First-principles data

PBEsol run on MnHgCl₂ (space group C2/m, No. 12), +1.6% biaxial strain in the (010) plane (remark: doubtful) finished: c-axis lattice parameter = 9.680 Å
r2SCAN run on LiCuH (space group P4/mmm, No. 123) (remark: doubtful) finished: c-axis lattice parameter = 4.134 Å
r²SCAN+D3(BJ) run on hexagonal Sb₂Te, -0.75% biaxial strain in the (10-10) plane finished: c-axis lattice parameter = 17.63 Å, mass density = 6.534 g/cc, ⟨dNN⟩ = 2.974 Å, shortest center-to-vertex distance in the Sb coordination polyhedron = 2.906 Å, longest Sb–neighbour distance in the first coordination sphere = 3.161 Å, strain perpendicular to the (10-10) plane = 0.619 %; vs experimental value: unstrained Sb2Te (P-3m1): a = 4.272, c = 17.633 Å
HSE06 run on chalcopyrite AgGaS₂, +3% biaxial strain in the (110) plane (remark: doubtful: two programs disagree under PBEsol) finished: c-axis lattice parameter = 10.78 Å; vs experimental value: unstrained AgGaS2 (I-42d): c = 10.28 Å
HSE06 run on Ca₃N₂ (space group P-3m1, No. 164), -1.2% biaxial strain in the (10-10) plane finished: c-axis lattice parameter = 6.551 Å, mass density = 2.879 g/cc, ⟨dNN⟩ = 2.404 Å, shortest center-to-vertex distance in the Ca coordination polyhedron = 2.333 Å, longest Ca–neighbour distance in the first coordination sphere = 2.816 Å, strain perpendicular to the (10-10) plane = 1.722 %; vs experimental value: unstrained Ca3N2 (cubic, Ia-3): density = 2.54 g/cm³
r2SCAN run on B₃As₂Sb (space group P3m1, No. 156), -1.5% biaxial strain in the (10-10) plane finished: c-axis lattice parameter = 8.458 Å, mass density = 5.678 g/cc, ⟨dNN⟩ = 2.073 Å, shortest center-to-vertex distance in the As coordination polyhedron = 2.029 Å, longest As–neighbour distance in the first coordination sphere = 2.129 Å, strain perpendicular to the (10-10) plane = 0.499 %
r²SCAN+D3(BJ) run on YbOCl (space group R-3m) finished: c-axis lattice parameter = 27.38 Å, mass density = 6.805 g/cc, shortest center-to-vertex distance in the Cl coordination polyhedron = 2.743 Å, longest Cl–neighbour distance in the first coordination sphere = 2.743 Å; vs experimental value: a = 3.725, c = 27.84 Å (powder, X-ray diffraction)
r2SCAN run on V₂MoO₈ (space group Cmm2, No. 35), -1.5% uniaxial strain along [010] (remark: doubtful: two programs disagree under PBEsol) finished: c-axis lattice parameter = 4.197 Å; vs experimental value: V2MoO8 (Cmm2): a = 3.62, b = 19.4, c = 4.13 Å (diffraction, on the paper's own axes)
r²SCAN+rVV10 run on WVTe₄ (space group P-6m2, No. 187) (remark: doubtful: two programs disagree under rVV10) finished: c-axis lattice parameter = 14.08 Å
HSE06 run on YSc₃In₂N₆ (space group P3m1, No. 156), +4.5% biaxial strain in the (10-10) plane finished: c-axis lattice parameter = 16.59 Å, mass density = 5.702 g/cc, ⟨dNN⟩ = 2.263 Å, shortest center-to-vertex distance in the Y coordination polyhedron = 2.362 Å, longest Y–neighbour distance in the first coordination sphere = 2.430 Å, strain perpendicular to the (10-10) plane = -2.239 %
r2SCAN run on Ti₂Rh (space group I4/mmm, No. 139), -0.5% biaxial strain in the (100) plane finished: c-axis lattice parameter = 9.757 Å, mass density = 7.278 g/cc, ⟨dNN⟩ = 2.671 Å, shortest center-to-vertex distance in the Rh coordination polyhedron = 2.671 Å, longest Rh–neighbour distance in the first coordination sphere = 2.671 Å, strain perpendicular to the (100) plane = 0.376 %; vs experimental value: unstrained Ti2Rh (MoSi2 type, I4/mmm): a = 3.06, c = 9.81 Å (alloy with 30 at.% Rh); unstrained Ti2Rh (phase not stated): density = 6.76 g/cm³
HSE06 run on LiAuH₂ (space group R-3m, No. 166), -3% uniaxial strain along [11-20] finished: c-axis lattice parameter = 14.41 Å, mass density = 8.037 g/cc, ⟨dNN⟩ = 1.731 Å, shortest center-to-vertex distance in the H coordination polyhedron = 1.648 Å, longest H–neighbour distance in the first coordination sphere = 1.648 Å, strain averaged over the two transverse directions = 0.685 %
HSE06 run on Zn₈SeTe₇ (space group P3m1, No. 156), -1% biaxial strain in the (10-10) plane finished: c-axis lattice parameter = 27.98 Å, mass density = 5.555 g/cc, ⟨dNN⟩ = 2.610 Å, shortest center-to-vertex distance in the Zn coordination polyhedron = 2.464 Å, longest Zn–neighbour distance in the first coordination sphere = 2.654 Å, strain perpendicular to the (10-10) plane = 0.755 %
HSE06 run on ilmenite-type LiNbO3 (space group R-3), -2% biaxial strain in the (11-20) plane finished: c-axis lattice parameter = 14.00 Å, mass density = 4.532 g/cc, ⟨dNN⟩ = 1.915 Å, shortest center-to-vertex distance in the O coordination polyhedron = 1.867 Å, longest O–neighbour distance in the first coordination sphere = 2.280 Å, strain perpendicular to the (11-20) plane = 1.220 %; vs experimental value: unstrained LiNbO3 (R-3): a = 5.212, c = 14.356 Å (diffraction); unstrained LiNbO3 (trigonal 3m, R3c): density = 4.64 g/cm³ (single crystal)
r2SCAN run on AgAl₃As₂Te₂ (space group P-4m2, No. 115), -1.6% biaxial strain in the (100) plane finished: c-axis lattice parameter = 12.21 Å, mass density = 4.732 g/cc, ⟨dNN⟩ = 2.534 Å, shortest center-to-vertex distance in the Ag coordination polyhedron = 2.739 Å, longest Ag–neighbour distance in the first coordination sphere = 2.751 Å, strain perpendicular to the (100) plane = 1.167 %
r2SCAN run on Al₄PAs₂Sb (space group I-42m, No. 121), +3% uniaxial strain along [100] finished: c-axis lattice parameter = 11.35 Å, mass density = 3.553 g/cc, ⟨dNN⟩ = 2.446 Å, shortest center-to-vertex distance in the P coordination polyhedron = 2.392 Å, longest P–neighbour distance in the first coordination sphere = 2.392 Å, strain averaged over the two transverse directions = -0.922 %
r2SCAN run on CaNiF6 (space group R-3), +1.5% uniaxial strain along [1-100] finished: c-axis lattice parameter = 13.94 Å, mass density = 3.434 g/cc, ⟨dNN⟩ = 1.837 Å, shortest center-to-vertex distance in the Ni coordination polyhedron = 1.772 Å, longest Ni–neighbour distance in the first coordination sphere = 1.773 Å, strain averaged over the two transverse directions = -0.419 %
r2SCAN run on NaLiTiTeO₆ (space group R3, No. 146) (remark: doubtful: two programs disagree under PBEsol) finished: c-axis lattice parameter = 15.19 Å, average distance between Li and its 6 nearest neighbours = 2.356 Å
r2SCAN run on β-MoGe₂ (space group I4/mmm, No. 139), -1.2% uniaxial strain along [100] finished: c-axis lattice parameter = 8.208 Å, mass density = 8.938 g/cc, ⟨dNN⟩ = 2.665 Å, shortest center-to-vertex distance in the Ge coordination polyhedron = 2.653 Å, longest Ge–neighbour distance in the first coordination sphere = 2.777 Å, strain averaged over the two transverse directions = 0.261 %; vs experimental value: unstrained MoGe2 (β, I4/mmm): a = 3.313, c = 8.195 Å (X-ray diffraction); unstrained MoGe2 (β, MoSi2 type, I4/mmm): density = 8.91 g/cm³ (X-ray)
r2SCAN run on NaAgAsCl₆ (space group C2, No. 5) (remark: doubtful: two programs disagree under PBEsol) finished: c-axis lattice parameter = 6.038 Å, average Na-site bond length (6 nearest neighbors) = 2.868 Å
r2SCAN run on δ-AuSn (space group P6₃/mmc, No. 194), +3% uniaxial strain along [1-100] finished: c-axis lattice parameter = 5.572 Å, mass density = 11.34 g/cc, ⟨dNN⟩ = 2.835 Å, longest Au–neighbour distance in the first coordination sphere = 2.894 Å, strain averaged over the two transverse directions = -1.125 %; vs experimental value: unstrained AuSn (NiAs type, P63/mmc): a = 4.32, c = 5.53 Å; unstrained AuSn (δ, NiAs type, P63/mmc): density = 11.74 g/cm³
r2SCAN run on LiZnPO₄ (space group I-4, No. 82), -0.5% uniaxial strain along [100] finished: c-axis lattice parameter = 7.433 Å, mass density = 3.372 g/cc, ⟨dNN⟩ = 1.665 Å, shortest center-to-vertex distance in the Li coordination polyhedron = 1.983 Å, longest Li–neighbour distance in the first coordination sphere = 1.984 Å, strain averaged over the two transverse directions = 0.166 %
PBEsol run on B₂PAs (space group I-42d, No. 122), +1.6% biaxial strain in the (100) plane finished: c-axis lattice parameter = 9.433 Å, mass density = 4.120 g/cc, ⟨dNN⟩ = 2.003 Å, shortest center-to-vertex distance in the As coordination polyhedron = 2.082 Å, longest As–neighbour distance in the first coordination sphere = 2.083 Å, strain perpendicular to the (100) plane = -0.799 %
r2SCAN run on powellite (CaMoO₄), +3% biaxial strain in the (110) plane finished: c-axis lattice parameter = 11.72 Å, mass density = 4.113 g/cc, ⟨dNN⟩ = 1.886 Å, shortest center-to-vertex distance in the Mo coordination polyhedron = 1.774 Å, longest Mo–neighbour distance in the first coordination sphere = 1.784 Å, strain perpendicular to the (110) plane = -2.051 %; vs experimental value: unstrained CaMoO4 (I41/a): a = 5.23, c = 11.44 Å; unstrained CaMoO4 (powellite, I41/a): density = 4.26 g/cm³